Formula	Symmetry	System	Theory	Result	lab value
orthorhombic ordered Nb0.5Ta0.5VSi2	Pmmm	at 4 gigapascals	PBEsol	lattice constant a 3.329 Å; lattice constant b 4.388 Å; lattice constant c 7.551 Å; density 7.348 g/cm³; mean distance to the nearest neighbour 2.493 Å; shortest distance from V to its first shell of neighbours 2.468 Å	-
hexagonal LiNbO2	P63/mmc	-3.6% uniaxial deformation along [0001]	PBEsol	lattice constant a 2.900 Å; lattice constant c 10.01 Å; density 6.008 g/cm³; mean distance to the nearest neighbour 2.076 Å; shortest distance from Li to its first shell of neighbours 2.062 Å; longest distance from Li to its first shell of neighbours 2.062 Å	unstrained LiNbO2 (P63/mmc): a = 2.9, c = 10.46 Å (experimental value quoted from earlier work)
CsPbBr2Cl	P4/mmm	+1% biaxial strain in the (110) plane	LDA	lattice constant a 5.792 Å; lattice constant c 5.566 Å; density 4.762 g/cm³; mean distance to the nearest neighbour 3.075 Å; shortest distance from Cs to its first shell of neighbours 4.016 Å; longest distance from Cs to its first shell of neighbours 4.137 Å	-
hexagonal BaTiS3	P63/mmc	-	PBE	lattice constant a 6.808 Å; lattice constant c 5.845 Å; density 3.982 g/cm³; mean distance to the nearest neighbour 2.629 Å; shortest distance from S to its first shell of neighbours 2.436 Å; longest distance from S to its first shell of neighbours 2.436 Å	a = 6.743, c = 5.832 Å (2H-BaNiO3 type)
tetragonal ordered Ge0.2Sn0.8S0.4Te0.6	I4mm	at 1 gigapascals	r2SCAN	lattice constant a 4.301 Å; lattice constant c 30.60 Å; density 5.835 g/cm³; mean distance to the nearest neighbour 2.800 Å; shortest distance from Te to its first shell of neighbours 2.956 Å; longest distance from Te to its first shell of neighbours 3.613 Å	-
orthorhombic NbW3	Cmmm	ε_biax = +3% in the (001) plane	PBEsol	lattice constant a 3.269 Å; lattice constant b 4.624 Å; lattice constant c 8.780 Å; density 16.12 g/cm³; mean distance to the nearest neighbour 2.718 Å; shortest distance from Nb to its first shell of neighbours 2.774 Å	-
Y2Sc2InN5	I4mm	-1% biaxial strain in the (001) plane	PBEsol	lattice constant a 3.277 Å; lattice constant c 23.61 Å; density 5.929 g/cm³; mean distance to the nearest neighbour 2.257 Å; shortest distance from N to its first shell of neighbours 2.167 Å; strain normal to the (001) plane 0.933 %	-
rhombohedral CaMn4O8	R-3m	ε_biax = -0.5% in the (0001) plane	PBEsol	lattice constant a 5.582 Å; lattice constant c 16.71 Å; density 4.284 g/cm³; mean distance to the nearest neighbour 1.942 Å; shortest distance from O to its first shell of neighbours 1.893 Å; longest distance from O to its first shell of neighbours 1.930 Å	-
monoclinic Fe2Ti2O7	C2/m	-	PBE+U	lattice constant a 6.280 Å; lattice constant b 8.704 Å; lattice constant c 5.178 Å; β of the conventional cell 100.8 °	-
trigonal ZrSSe	P3m1	+1.2% uniaxial deformation along [11-20]	PBE+D3(BJ)	lattice constant a 3.691 Å; lattice constant c 5.874 Å; density 4.812 g/cm³; mean distance to the nearest neighbour 2.596 Å; shortest distance from Zr to its first shell of neighbours 2.550 Å; longest distance from Zr to its first shell of neighbours 2.700 Å	-
cubic ordered Mn3Al0.5Ga0.5C	Fm-3m	-	PBE	lattice constant a 7.623 Å; density 6.753 g/cm³; mean distance to the nearest neighbour 2.064 Å; shortest distance from Al to its first shell of neighbours 2.695 Å; longest distance from Al to its first shell of neighbours 2.695 Å	-
Ti8N5	P-4m2	-	r2SCAN	lattice constant a 4.187 Å; lattice constant c 8.595 Å; density 4.991 g/cm³; mean distance to the nearest neighbour 2.054 Å; shortest distance from N to its first shell of neighbours 2.006 Å; longest distance from N to its first shell of neighbours 2.200 Å	-
CaCu5-type NdPt5	-	+1% uniaxial deformation along [0001]	PBE	lattice constant a 5.399 Å; lattice constant c 4.477 Å; density 16.45 g/cm³; mean distance to the nearest neighbour 2.778 Å; shortest distance from Nd to its first shell of neighbours 3.117 Å; longest distance from Nd to its first shell of neighbours 3.507 Å	unstrained NdPt5 (P6/mmm): a = 5.35, c = 4.39 Å (quoted from Pearson's handbooks)
CsLaTi2Se6	P-6m2	-	PBEsol	lattice constant a 6.889 Å; lattice constant c 5.830 Å; density 5.832 g/cm³; mean distance to the nearest neighbour 2.715 Å	-
orthorhombic ordered K0.5Rb1.5NiO2	Amm2	ε_biax = -1.2% in the (001) plane	PBE	lattice constant a 5.863 Å; lattice constant b 5.869 Å; lattice constant c 13.16 Å; density 3.497 g/cm³; mean distance to the nearest neighbour 2.177 Å; shortest distance from O to its first shell of neighbours 1.697 Å	-
rhombohedral Ga6AlP3As4	R3m	-	PBEsol	lattice constant a 3.936 Å; lattice constant c 67.53 Å; density 4.607 g/cm³; mean distance to the nearest neighbour 2.395 Å; shortest distance from Ga to its first shell of neighbours 2.355 Å; longest distance from Ga to its first shell of neighbours 2.449 Å	-